First-principles data

| crystal | space group | system | method | remark | result | experimental value |
|---|---|---|---|---|---|---|
| MgZrPt | P-62m | - | DFT-r2SCAN | - | average volume per atom 19 Å³/atom | - |
| Zr3Ir2Cu intermetallic | #123 | - | DFT-r2SCAN | - | average DOS within approximately ±0.2 eV of the Fermi level 0.652 states/eV per atom | - |
| lithium cadmium silicide Li2CdSi | #216 | - | CAM-B3LYP | - | calculated bandgap energy 2.7 eV | - |
| Cs2SnF6 | Fm-3m | - | WC | - | calculated bandgap energy 5.9 eV | - |
| Mn2Fe3Co2Ni3 | P4/mmm | - | N12 | doubtful: it includes the strain energy of another functional's geometry | ΔH_f 0.0 eV/atom | - |
| potassium titanium telluride KTiTe2 | #160 | - | DFT-HSE06 | without LO-TO splitting | maximum zone-center phonon frequency (no LO-TO splitting) 252 cm⁻¹ | - |
| Mn2Ag5Ga | P2/m | - | DFT-r2SCAN | - | average volume per atom 17 Å³/atom | - |
| La2IrGe | P21/m | - | rVV10+SOC | - | average DOS within approximately ±0.2 eV of the Fermi level 0.871 states/eV per atom | - |
| C24H12Br6 | P-1 | - | DD-RSH-CAM | - | calculated bandgap energy 2.7 eV | - |
| Pt2NiAl4 | R-3m | - | DFT-r2SCAN | - | single-crystal elastic constant C33 269.0 GPa; single-crystal elastic constant C44 38.09 GPa; Poisson's ratio (Voigt–Reuss–Hill average) 0.383; polycrystalline P-wave velocity 5.000 km s⁻¹; polycrystalline transverse sound velocity 2.181 km s⁻¹; Debye temperature from elastic wave velocities 298.9 K | - |
| L10 CoPt | - | biaxially strained by -2.25% in the (001) plane | PBEsol+SOC | - | average DOS within approximately ±0.2 eV of the Fermi level 1.043 states/eV per atom; maximum local spin moment 1.748 μB; maximum on-site orbital magnetic moment (absolute value) 0.088 μB | CoPt (P4/mmm): ordered moment = 1.7 μB (for Co, on a powder) |
| Al4As3Ga4P5 | #156 | - | r2SCAN+rVV10 | - | calculated bandgap energy 1.3 eV | - |
| Cs2UO2Cl4 | C2/m | +0.75% biaxial strain in the (001) plane | SevenNet-0+D3(BJ) (machine-learned potential) | - | total energy per atom referenced to zero strain 0.227 meV/atom; average in-plane normal stress (+ tensile, − compressive) 0.159 GPa | - |
| NbCu2 intermetallic | #71 | - | MS-PBEl | - | ΔH_f 0.1 eV/atom | - |
| Zr2ZnAl intermetallic | #123 | - | DFT-PBEsol | - | average DOS within approximately ±0.2 eV of the Fermi level 0.810 states/eV per atom; Fermi velocity averaged over the Fermi surface 3.379 10⁵ m/s; Hill-averaged shear modulus G_H 46.03 GPa; VRH-averaged elastic modulus E 121.3 GPa; single-crystal elastic constant C11 139.2 GPa; single-crystal elastic constant C12 100.7 GPa | - |
| C5H7N3O3 | #14 | - | SevenNet-0+D3(BJ) (machine-learned potential) | - | average volume per atom 9 Å³/atom | volume = 9.42 Å³/atom (90 K, diffraction) |
| CCrFe2Sn | #123 | biaxially strained by +1% in the (001) plane | MACE-MPA-0 (machine-learned potential) | - | total energy per atom referenced to zero strain 2.781 meV/atom; average in-plane normal stress (+ tensile, − compressive) 3.627 GPa | - |
| C26H17F2NO4 | P-1 | at 2 GPa | rVV10 | - | average volume per atom 9 Å³/atom | C26H17F2NO4 (P-1) at ambient pressure: volume = 10.11 Å³/atom (173 K, diffraction) |
| IrRh2CoAl4 | R-3m | - | optB88-vdW | - | average DOS within approximately ±0.2 eV of the Fermi level 0.397 states/eV per atom | - |
| cesium mercury telluride Cs2Hg2Te3 | #12 | - | DFT-PBEsol | without LO-TO splitting | maximum zone-center phonon frequency (no LO-TO splitting) 142 cm⁻¹ | - |
| molybdenum niobium tungsten selenide MoNb2WSe8 | #25 | - | rVV10 | - | average DOS within approximately ±0.4 eV of the Fermi level 0.567 states/eV per atom; Hill-averaged shear modulus G_H 25.68 GPa; VRH-averaged elastic modulus E 65.39 GPa; Poisson's ratio (Voigt–Reuss–Hill average) 0.273 | - |
| AgGe2As3 | Cc | - | DFT-PBEsol | - | ΔH_f 0.1 eV/atom | - |
| Al3BN2P2 | #156 | - | DFT-HSE06 | - | calculated bandgap energy 0.0 eV | - |
| Cd4CsO2Rb3Se4 | #1 | - | HSE12s | - | calculated bandgap energy 2.5 eV | - |
| calcium iridium rhodium oxide CaIrRhO6 | #162 | at the lattice parameters of SrIrRhO6 | SOGGA | - | magnetic moment 0.2 μB/atom | - |
| Sc3Ir2Ag3 intermetallic | #189 | - | SevenNet-l3i5 (machine-learned potential) | - | average volume per atom 19 Å³/atom | - |
| AgAl2AsSe2 | #119 | - | PET-OMat-S (machine-learned potential) | - | bulk modulus 55 GPa | - |
| sodium mercury gallium sulfide NaHg2GaS4 | #1 | - | PET-OMat-S (machine-learned potential) | - | Hill-averaged shear modulus G_H 13.30 GPa; VRH-averaged elastic modulus E 36.12 GPa; frequency of the highest optical mode at Γ in the computed cell 358.1 cm⁻¹; energy relative to the ordered I-42m structure 22.17 meV/atom; Poisson's ratio (Voigt–Reuss–Hill average) 0.358; polycrystalline P-wave velocity 3.450 km s⁻¹ | - |
| Cd3HgS2Te2 | Pmm2 | - | PBE0 | - | calculated minimum direct band gap 1.721 eV | - |
| TiNi3Au2 intermetallic | #65 | at the lattice parameters of TiPd3Au2 | BEEF-vdW | - | average DOS within approximately ±0.2 eV of the Fermi level 0.621 states/eV per atom | - |
| MnZrO3 | R3c | - | DFT-HSE06 | - | magnetic moment 0.0 μB/atom | - |
| In2Al4N5Sb | P3m1 | - | vdW-DF3-opt2 | - | ΔH_f -0.7 eV/atom | - |